First-principles data

LDA gives neutral antisite Ir on the Cu sublattice in trigonal Al3 Cu1 Ir1 Mo3 (space group P3m1) (32-atom cell) a DOS near EF (about ±0.4 eV) of 0.582 states/eV per atom.
r²SCANh gives a (11-20)-oriented rhombohedral Ge1 Pt2 Si1 Ti2 surface (space group R3m) (4.2 Å film) (remark: doubtful: the step to a band edge, which was taken from another method's bands, may not hold here) a theoretical Eg (direct) of 0.583 eV.
PBEsol gives tetragonal Ir1 Na8 O8 Pt1 (space group P4/m) (remark: doubtful: a missing or small moment may come from starting with too little spin, or none) a DOS near EF (about ±0.4 eV) of 0.766 states/eV per atom and an E_mix (ref. Na4IrO4 and Na4PtO4, both I4/m) of -8.129 meV atom⁻¹.
r²SCAN gives substitutional S on the As site in orthorhombic Al3 As1 P2 (space group Imm2) (11.1% S) a theoretical largest Eg near the Fermi energy of 1.764 eV and a theoretical HOMO-LUMO gap of 0.000 eV.
PBEsol gives the (111) surface of MoCo3 (space group Pm-3m) (4.1 Å film) a work function Φ of 5.11 eV.
PBE predicts that a (100)-oriented orthorhombic C1 N1 Nb2 surface (space group Imm2) (6.0 Å film) has a DOS near EF (about ±0.2 eV) of 0.645 states/eV per atom.
HSE06 predicts that K4AgAuSb2 (space group C2/m) (remark: doubtful: it includes the strain energy of another functional's geometry) has an E_mix (ref. K2AuSb and K2AgSb, both Cmcm) of -0.326 meV atom⁻¹.
PBEsol predicts that the (001) surface of rock-salt SnTe (space group Fm-3m) (15.7 Å film) has a CBM depth below vacuum of 3.89 eV. Measurements on SnTe (Fm-3m) find an electron affinity of 4.2 eV (8e+20 carriers per cm³, from Al-Al2O3-SnTe junction, tunnelling).
LDA predicts that a neutral Ga vacancy (site 2 of 2) in Ga3AlSb4 (space group Pmm2) (32-atom cell) has a mean outward relaxation of the nearest neighbours around the defect of -0.369 Å and a maximum host-atom displacement Δr_max of 0.378 Å.
PBE+D3(BJ) predicts that a (10-10)-oriented trigonal Au1 Cu3 Sn4 surface (space group P-3m1) (11.0 Å film) has a DOS near EF (about ±0.2 eV) of 0.471 states/eV per atom.
PBEsol gives Al (space group Fm-3m) a bulk elastic modulus of 82 GPa. As measured, it has a bulk modulus of 75.2 GPa (isothermal).
HSE06@PBE gives a neutral N interstitial in wurtzite AlN (space group P63mc) (36-atom cell) a theoretical largest Eg near the Fermi energy of 1.876 eV, a theoretical HOMO-LUMO gap of 1.734 eV, a M_tot per cell of 1 μ_B and a largest local spin magnetic moment μ_spin of 0.211 μ_B. When undoped AlN (wurtzite, P63mc) is measured, the band gap is 6.28 eV (300 K).
PBE0@PBE gives a sheet of γ-GaSe (space group R3m) (1 layer) a theoretical band gap of 3.59 eV. In experiments on GaSe (R3m), the band gap is 3.5 eV (film, doped, 1 layer, 77 K, Scanning tunnelling spectroscopy).
r²SCAN gives monoclinic K1 O6 Sn1 Ti1 Zr1 (space group Cm) (remark: doubtful: the average over energy may be far from the value at the Fermi level itself, and can even change the other way) a DOS near EF (about ±0.4 eV) of 0.246 states/eV per atom.
MACE-MPA-0 (machine-learned potential) gives CdHgIn2Al2O8 (space group Pm) a ΔHf of -1.90 eV atom⁻¹.
PBE predicts that orthorhombic Au1 Co1 Si2 (space group Pmn21) has a cell volume per atom of 14.3 Å³ per atom.
rigid-ion Morse (force field) gives BaSrTi2O6 (space group Imm2) (remark: doubtful) a cell volume per atom of 12.5 Å³ per atom.
PBEsol predicts that a neutral Al vacancy (site 1 of 3) in InAlN2 (space group P3m1) (36-atom cell) (remark: doubtful: the moment doesn't fit the electron count, so bands are partly filled on this k-mesh) has a theoretical largest Eg near the Fermi energy of 0.248 eV and a theoretical HOMO-LUMO gap of 0.000 eV. As measured, Al0.5In0.5N (alloy, wurtzite, P63mc) has an optical gap of 2.56 eV (film, sputtered on sapphire, degenerate n-type 10^20-10^21 cm-3, Burstein-Moss shifted).
r²SCAN gives a (110)-oriented tetragonal ordered Mg0.6Zn0.4O surface (space group I4/mmm) (8.6 Å film) a CBM depth below vacuum of 2.59 eV.
r²SCAN gives the (001) surface of Li4NH (space group I41/a) (12.3 Å film) an E_vac − E_VBM of 2.43 eV.
LAK gives a neutral vacant Sb site in trigonal Bi2 Ga2 In1 Sb1 (space group P3m1) (24-atom cell) a DOS near EF (about ±0.4 eV) of 0.209 states/eV per atom.
PBE predicts that substitutional As on the Si site in cubic Co1 Ni3 Si8 (space group Pm-3m) (12.5% As) has a DOS near EF (about ±0.4 eV) of 0.294 states/eV per atom.
r²SCAN+rVV10 gives a (110)-oriented tetragonal Co1 Ru1 surface (space group P4/mmm) (7.2 Å film) (remark: doubtful) a largest local spin magnetic moment μ_spin of 1.862 μ_B.
MACE-MPA-0 (machine-learned potential) predicts that a (110)-oriented half-Heusler NbRuSb surface (space group F-43m) (8.7 Å film) has a surface energy of 1.66 J/m2.
PBEsol gives a (11-20)-oriented rhombohedral Al1 La2 O6 Sc1 surface (space group R-3) (11.1 Å film) a CBM depth below vacuum of 2.20 eV.
LDA predicts that a (010)-oriented orthorhombic Cd2 S1 Te2 Zn1 surface (space group Imm2) (6.5 Å film) has a CBM depth below vacuum of 4.36 eV.
PET-OMat-S (machine-learned potential) predicts that orthorhombic ordered Hf0.25Ti0.75Si2 (space group C222) has a ΔHf of -0.52 eV atom⁻¹.
PBEsol predicts that tetragonal Ge2 Hf1 O8 Zr1 (space group P422) has a cell volume per atom of 10.2 Å³ per atom.
PBEsol gives orthorhombic Ba2 Ir1 O8 Rh1 Sr2 (space group Amm2) a DOS near EF (about ±0.4 eV) of 0.462 states/eV per atom, a spin polarisation near the Fermi level of -15.94 % and a largest local spin magnetic moment μ_spin of 0.521 μ_B.
PBE predicts that Mg2SnSiO6 (space group R3) has a ΔHf of -2.26 eV atom⁻¹.
LDA predicts that a (11-20)-oriented CuPt-ordered GaP0.5As0.5 surface (space group R3m) (6.0 Å film) (remark: doubtful: it includes the strain energy of another functional's geometry) has a surface energy of 0.94 J/m2.
PET-OMat-S (machine-learned potential) predicts that substitutional As on the Se site in triclinic ordered PbSe0.5Te0.5 (space group P-1) (1 in 8) has a substitutional energy of 1.33 eV.